Computed values

## GeZrTi2O8 in I-4m2
DFT-PBE results
remark: doubtful: it includes the strain energy of another functional's geometry
energy of formation: -2.5 eV/atom

## V3CrHgO10 in C2/m, monoclinic
PBE+U results
largest spin moment on one atom: 1.540 μB

## Li2SiWO6 in P4/m, tetragonal
DFT-PBEsol results
remark: without LO-TO splitting
top optical phonon: 932 cm-1

## Fe6PtCo in P4/mmm, +3% biaxial strain in the (110) plane
EAM (force field) results
energy relative to the unstrained cell: 13.43 meV/atom
mean in-plane stress, positive in tension: 6.203 GPa

## SnGaZr6 in P-6m2, hexagonal, -2% equibiaxial strain in (0001)
PET-OMat-S (machine-learned potential) results
volume: 21 Å³/atom

## SnSi6Ge7 in R3m, +1% uniaxial strain along [0001]
PET-MAD-S 1.6 (machine-learned potential) results
volume: 22 Å³/atom

## CuAl3 in C2/m, -1.2% uniaxial strain along [100]
EAM (force field) results
energy relative to the unstrained cell: 1.200 meV/atom
uniaxial stress, positive in tension: -2.308 GPa

## GeC in P3m1, trigonal, biaxially strained by -4.5% in the (0001) plane, cell otherwise fixed
PBEsol+D3(BJ) results
mean electron mass: 0.64 m_e

## H2O in P4_2nm, tetragonal, +3.6% uniaxial deformation along [001]
rev-vdW-DF2 results
calculated smallest direct gap: 5.448 eV
experiment: unstrained H2O (ice, P63/mmc): optical gap 7.4 eV (ultraviolet absorption edge)

## B2AsSb in P-4m2, tetragonal, +2% equibiaxial strain in (001)
DFT (r2SCAN) results
calculated band gap: 0.7 eV

## ordered Al0.25In0.75N in Pm-3m, cubic, in the unit cell of ScIn3N4
DFT-PBE results
longitudinal speed of sound in a polycrystal: 6.040 km/s
transverse speed of sound in a polycrystal: 3.567 km/s
elastic Debye temperature: 504.1 K

## NiCo7Fe8 in P4/mmm, tetragonal, biaxially strained by +2% in the (001) plane, cell otherwise fixed
DFT-PBE results
mean distance to the nearest neighbour: 2.490 Å
shortest distance from Co to its first shell of neighbours: 2.476 Å
longest distance from Co to its first shell of neighbours: 2.501 Å

## Ag3Sb in P-6m2, -1% biaxial strain in the (0001) plane
DFT-PBEsol results
lattice constant a: 3.036 Å
lattice constant c: 9.524 Å
density: 9.730 g/cm³
mean distance to the nearest neighbour: 2.887 Å
shortest distance from Ag to its first shell of neighbours: 2.838 Å
longest distance from Ag to its first shell of neighbours: 3.078 Å
experiment: unstrained Ag3Sb (dyscrasite, Pmm2): density 9.74 g/cm³

## RbO3Cl in P2_1/m, monoclinic
HSE06@PBE results
calculated band gap: 7.2 eV

## Ga3Mn6MgAs3 in P-6m2, hexagonal, +2.4% equibiaxial strain in (0001)
PET-OMat-S (machine-learned potential) results
volume: 15 Å³/atom

## MgZn3O4 in P3m1, +1% biaxial strain in the (0001) plane
DFT (r2SCAN) results
volume: 12 Å³/atom

## ordered W0.5Mo0.5S1.75Se0.25 in Pm, monoclinic, -1.6% equibiaxial strain in (001)
GFN1-xTB (tight binding) results
remark: doubtful: it relaxed to a cell whose proportions differ from the given one's by over 8%
volume: 17 Å³/atom

## MoVTiN3 in P3m1, trigonal, 6 GPa
LAK results
density of states within about 0.2 eV of the Fermi level: 0.458 states/eV per atom

## GaP, -1% equibiaxial strain in (001)
PET-OMat-S (machine-learned potential) results
remark: without LO-TO splitting
top optical phonon: 351 cm-1
experiment: unstrained GaP (F-43m): highest zone-centre phonon 364.2 cm⁻¹ (far-infrared ellipsometry)

## TaIr3O8 in Cmmm, -2.25% uniaxial strain along [001]
DFT-PBE results
volume: 11 Å³/atom

## Ni8SiGe7 in Pm, +0.8% biaxial strain in the (001) plane
DFT-PBEsol results
calculated band gap: 0.0 eV

## cubic BaZrO3 in Pm-3m
DFT-PBE results
energy of formation: -3.3 eV/atom
experiment: formation enthalpy -1780 kJ/mol (298 K, Barin's thermochemical tables)

## Ti4MoCN4 in Imm2
DFT-PBE results
lattice constant a: 3.012 Å
lattice constant b: 4.270 Å
lattice constant c: 15.22 Å
density: 6.030 g/cm³
mean distance to the nearest neighbour: 2.125 Å

## CdSnO2 in Cm, monoclinic
rev-vdW-DF2 results
lattice constant a: 4.750 Å
lattice constant b: 4.635 Å
lattice constant c: 11.37 Å
density: 6.995 g/cm³
mean distance to the nearest neighbour: 2.245 Å
β of the conventional cell: 93.46 °